U2Co6Al19 (C2/m): theory against experiment

Volume: calculated: r2SCAN 15.19 Å³/atom | experiment: 15.50 Å³/atom (diffraction)